DFT results

Calculations on Co2InGe [Fm-3m] with PBEsol+DMFT yield a computed band-gap energy of 0.00 eV.
Calculations on Pb2SeBr2 [#166] (-3.6% strain along [1-100], no Poisson relaxation) with HSE06 yield a computed band-gap energy of 1.96 eV.
Calculations on LiSr2AgO4 (lithium strontium silver oxide) [#123] with B3PW91 yield a computed band-gap energy of 2.54 eV.
With DSH, we obtain for Ti2KCsO12I2 [#5] (+2.4% isotropic strain within the (001) plane) a computed band-gap energy of 5.69 eV.
Calculations on the Au-Cu compound AuCu [#221] with HSEsol yield a computed band-gap energy of 0.00 eV.
Calculations on C3Si [Pmma] (+4.5% biaxial strain in the (001) plane, other dimensions held) with r²SCANh yield a computed band-gap energy of 1.69 eV.
Calculations on Na2CoF2Cl2 [C2/m] (spins parallel) with PBEsol (remark: doubtful: the run may have ended in a false, metastable or unconverged electronic or spin state) yield a computed band-gap energy of 0.00 eV.
Calculations on the Hf-In compound Hf8In [#139] with mBEEF yield a computed band-gap energy of 0.00 eV.
Calculations on GaBi4Se7 (gallium bismuth selenide) [#164] with r²SCAN+SOC yield a computed band-gap energy of 0.00 eV.
With PBEsol+SOC, we obtain for HfGaIr2 [Fm-3m] (on the lattice of HfMnIr2) a computed band-gap energy of 0.00 eV.
Experimentally, Ar (solid, Fm-3m) at ambient pressure has a band gap of 14.16 eV (4.2 K, exciton absorption series limit). With HSE06+D3, we obtain for Ar [#229] (pressure: 2 GPa) a computed band-gap energy of 10.57 eV.
Calculations on C2H3P [Cmc21] (at 3 GPa) with r²SCAN+D3(BJ) yield a computed band-gap energy of 2.91 eV.
Calculations on YbI2 (ytterbium iodide) [#62] with r2SCAN yield a computed band-gap energy of 1.01 eV.
With r²SCAN+SOC, we obtain for Ir4SiGe [#31] (strained +1.8% in shear between [100] and [001]) a computed band-gap energy of 0.00 eV.
Calculations on CF4 phase II (pressure: 8 GPa) with HSE06+D3 (remark: doubtful: two programs disagree under rVV10) yield a computed band-gap energy of 12.97 eV.
Experimentally, TiO2 (I41/amd) has a band gap of 3.2 eV (anatase, bulk). With LDA, we obtain for anatase TiO2 [I41/amd] a computed band-gap energy of 2.02 eV.
As measured, unstrained Cu2Sc2Ba3O5S2 (I4/mmm) has a band gap of 3.27 eV (powder, diffuse reflectance). Calculations on Cu2Sc2Ba3O5S2 [#139] (-0.5% isotropic strain within the (110) plane) with HSE06 yield a computed band-gap energy of 2.98 eV.
Calculations on the Sr-Au-Zn compound SrAu2Zn2 [#129] with r²SCAN+SOC yield a computed band-gap energy of 0.00 eV.
With OFR2, we obtain for In7AlSb8 (indium aluminum antimonide) [#25] a computed band-gap energy of 0.00 eV.
With HSE06, we obtain for LiSbSe2 [#166] (fixed InSbSe2 cell) a computed band-gap energy of 1.13 eV.
With DD-PBE0, we obtain for CS2 [#205] (pressure: 2 GPa) a computed band-gap energy of 4.88 eV.
With r²SCAN+rVV10, we obtain for C6H12Cl2HgN4Te3 [#2] a computed band-gap energy of 1.87 eV.
With LDA+U, we obtain for NaUO3 (sodium uranium oxide) [#221] a computed band-gap energy of 3.13 eV.
Calculations on InPbTe2 [P4/mmm] (on the lattice of InGeTe2) with HSE06 yield a computed band-gap energy of 0.00 eV.